How well do first-principles methods describe fluorite TbO2?

Band gap. Calculations give 0.74 eV with LAK and 0.20 eV with PBE. Measurements give 2.0 eV (optical gap, for charge transfer from O 2p to Tb 4f, at an unstated temperature, by diffuse reflectance).

Volume. Calculations give 13.64 Å³/atom with PET-OMat-S (machine-learned potential) and 12.67 Å³/atom with PBE. Experiment gives 11.85 Å³/atom (diffraction) and 11.81 Å³/atom (diffraction).

Lattice constant a. Calculations give 5.337 Å with PBE. In the lab it is 5.22 Å (diffraction) and 5.213 Å (fluorite, 298 K).